First-principles data

| Formula | Space group | Case | Functional | Mean atomic volume [Å3/atom] | experiment |
|---|---|---|---|---|---|
| Cs2Sn2Cl3Br3 | P-4m2 | [100] axis strained uniaxially by +3.6% | MACE-MPA-0+D3(BJ) (machine-learned potential) | 37.6 | - |
| NaCl-type LuBi | - | - | DFT (r2SCAN) | 29.8 | - |
| ScYTa2O8 | C2 | - | SevenNet-l3i5 (machine-learned potential) | 12.0 | - |
| Er2Mn2Rh3C4 | Fmmm | - | DFT-PBE | 12.1 | - |
| Cs4CdNi3F12 | R-3m | +1.2% (0001) biaxial strain | DFT-PBEsol | 16.6 | unstrained Cs4CdNi3F12 (R-3m): volume 16.70 Å³/atom (diffraction) |
| InGaP2 | P3m1 | - | DFT-PBE | 23.9 | - |
| BN | P-6m2 | +4.5% (0001) biaxial strain | rev-vdW-DF2 | 9.6 | unstrained BN (F-43m): volume 5.91 Å³/atom (diffraction) |
| Bi2ScAlO6 | R3 | - | MACE-MPA-0 (machine-learned potential) | 12.9 | - |
| sulvanite Cu3VS4 | - | - | WC | 19.0 | volume 19.59 Å³/atom (diffraction) |
| LiAlZr2O6 | Pmm2 | - | DFT-PBE | 13.1 | - |
| K2LiMnF6 | I4/mmm | - | PBE+U | 13.6 | - |
| WO3 | Pm-3m | [001] axis strained uniaxially by -1% | DFT-PBEsol | 13.7 | unstrained WO3 (P21/c): volume 13.24 Å³/atom (diffraction) |
| CuAlTe2 | P3m1 | - | MACE-MPA-0 (machine-learned potential) | 28.2 | - |
| Te2MoO9 | Cmmm | - | SevenNet-l3i5 (machine-learned potential) | 15.1 | - |
| W | Im-3m | - | GFN1-xTB (tight binding) | 17.1 | volume 15.85 Å³/atom (diffraction) |
| zinc-blende SiGe | F-43m | - | PET-OMAD-S (machine-learned potential) | 21.2 | - |